In the lab, NdPO4 (P21/c) shows b = 6.956 Å (powder X-ray diffraction, on the paper's own axes). With r2SCANh, we obtain for monoclinic neodymium(III) phosphate (P2_1/c) a cell parameter a of 6.403 Å, a lattice constant b of 6.971 Å, a lattice constant c of 8.138 Å and an angle between the a and c axes of 126.22 °.

Calculations on tetragonal thallium indium selenide with HSE06 yield a bulk modulus of 25 GPa.

When InCl (P213) is measured, the formation enthalpy is -186 kJ/mol (cubic). With BEEF-vdW, we obtain for alpha-InCl (P213) a formation enthalpy of -1.0 eV per atom.

Calculations on perovskite lanthanum scandium oxide with HSE06 yield a formation enthalpy of -3.7 eV per atom.

Experimentally, Rb2S (Fm-3m) has a formation enthalpy of -362 kJ/mol, or -1.25 eV/atom (298 K, thermochemical tables). With B3LYP, we obtain for antifluorite Rb2S (Fm-3m) a formation enthalpy of -1.2 eV per atom.

Experiment gives ZnGeP2 (I-42d) a band gap of 2.2 eV. With r2SCANh, we obtain for chalcopyrite-type zinc germanium diphosphide a calculated Eg of 1.9 eV.

With r2SCAN+rVV10, we obtain for Cs2AgBiBr6 (Fm-3m) (remark: the highest polar mode's) a TO phonon frequency at Γ of 149 cm^-1.

In the lab, Ni2HfGa (Fm-3m) shows a volume of 13.81 Å³/atom (diffraction). Calculations on cubic Ni2HfGa (Fm-3m) with BEEF-vdW yield a mean atomic volume of 14 Å³ per atom.

Experiment gives NaClO3 (P213) a bulk modulus of 25.9 GPa (single crystal, 298 K, from single-crystal elastic constants). Calculations on cubic sodium chlorate (P2_13) with r2SCAN yield a bulk modulus of 31 GPa.

In experiments on Sr2YbNbO6 (P21/c), the volume is 13.83 Å³/atom (295 K, diffraction). With r2SCANh, we obtain for Sr2YbNbO6 (P21/c) a mean atomic volume of 14 Å³ per atom.

With HSE06, corrected for spin-orbit coupling, we obtain for orthorhombic perrhenic anhydride (P2_12_12_1) (remark: it relaxed far from the starting structure) a calculated minimum vertical gap between the valence and conduction bands of 4.23 eV.

When CdSc2S4 (Fd-3m) is measured, the optical gap is 2.3 eV (spinel, optical absorption). With LC-ωPBE, we obtain for CdSc2S4 (Fd-3m) (on the r2SCAN structure) a calculated Eg of 6.8 eV.

Experimentally, InP (F-43m) has a bulk modulus of 71.1 GPa (zincblende, single crystal, 300 K, from measured elastic constants, ultrasonic wave velocities). Calculations on zincblende indium monophosphide with rev-vdW-DF2 yield a bulk modulus of 62 GPa.

With PBE, we obtain for rhombohedral LuCo3 (R-3m) a magnetic moment of 0.9 μB/atom.

Calculations on orthorhombic tetraindium triselenide (Pnnm) with BEEF-vdW yield a mean atomic volume of 31 Å³ per atom.

When CdSe (P63mc) is measured, a = 6.05 Å. Calculations on cadmoselite (cadmium(II) selenide) with rev-vdW-DF2 yield a cell parameter a of 4.344 Å and a lattice constant c of 7.103 Å.

As measured, ZnO (P63mc) has a = 3.25, c = 5.213 Å (wurtzite, 298 K). With optB86b-vdW, we obtain for zincite (zinc monoxide) a cell parameter a of 3.251 Å and a lattice constant c of 5.254 Å.

Calculations on triclinic strontium lithium aluminum nitride (P-1) (at the r2SCAN geometry) with r2SCANh yield a calculated minimum vertical gap between the valence and conduction bands of 4.37 eV.

As measured, Y3Al5O12 (Ia-3d) has a band gap of 6.5 eV (garnet, 298 K). With r2SCAN with independent particles and G0W0's gap, where absorption reaches 1 per μm, we obtain for YAG (Y3Al5O12) (Ia-3d) (on the r2SCAN structure) a calculated opt. band gap of 7.95 eV.

With revTPSS, we obtain for MgZn2-type HfMn2 a site-resolved spin magnetic moment of Hf of 0.11 μ_B and a site-resolved spin magnetic moment of Mn of 1.13 μ_B.

Calculations on rhombohedral arsenous iodide (R-3) with r2SCANh yield a calculated minimum vertical gap between the valence and conduction bands of 3.10 eV.

Experimentally, YPtSb (F-43m) has a = 6.516 Å (diffraction). With optB86b-vdW, we obtain for half-Heusler yttrium platinum antimonide a cell parameter a of 6.575 Å.

When YN (Fm-3m) is measured, the volume is 14.65 Å³/atom (diffraction). Calculations on rocksalt yttrium(III) nitride (Fm-3m) with HSE06 yield a mean atomic volume of 15 Å³ per atom.

Experimentally, GdRh (Pm-3m) has a volume of 20.27 Å³/atom (diffraction). Calculations on CsCl-type GdRh with PBEsol yield a mean atomic volume of 20 Å³ per atom.

With rVV10, we obtain for BaCuTeF (P4/nmm) a formation enthalpy of -2.0 eV per atom.

Experimentally, SnS2 (P-3m1) has a C33 of 39 GPa (2H (also labelled 1T), trigonal berndtite, single crystal, 295 K, rho*v_L^2 from time-domain Brillouin scattering velocity). Calculations on 2H-stannic sulfide (P-3m1) with LDA yield an elastic constant C33 of 29.5 GPa, an elastic constant C44 of 11.6 GPa and an elastic constant C66 of 48.4 GPa.

When SrCl2 (Fm-3m) is measured, the formation enthalpy is -828.4 kJ/mol (298 K). With PBEsol, we obtain for fluorite-type strontium dichloride (Fm-3m) a formation enthalpy of -2.6 eV per atom.

In the lab, NaVSi2O6 (C2/c) shows a bulk modulus of 114.7 GPa (single crystal, single-crystal XRD in diamond-anvil cell to 11 GPa). Calculations on natalyite (NaVSi2O6) with r2SCAN+rVV10 yield a bulk modulus of 127 GPa.

Calculations on cubic copper(II) aluminate (Fd-3m) with r2SCAN+D4 (remark: in its own antiferromagnetic order) yield a magnetic moment of 0.0 μB/atom.

When Bi2O3 (P21/c) is measured, the formation enthalpy is -574 kJ/mol, or -1.19 eV/atom (monoclinic, 298 K). With revPBE, we obtain for α-Bi2O3 (P21/c) a formation enthalpy of -1.1 eV per atom.

With PBE+D3, we obtain for monoclinic calcium gadolinium oxoborate (Cm) a formation enthalpy of -3.1 eV per atom.

With r2SCANh, we obtain for Ag2Nb(S2)(P2S6) (Pnma) a formation enthalpy of -0.5 eV per atom.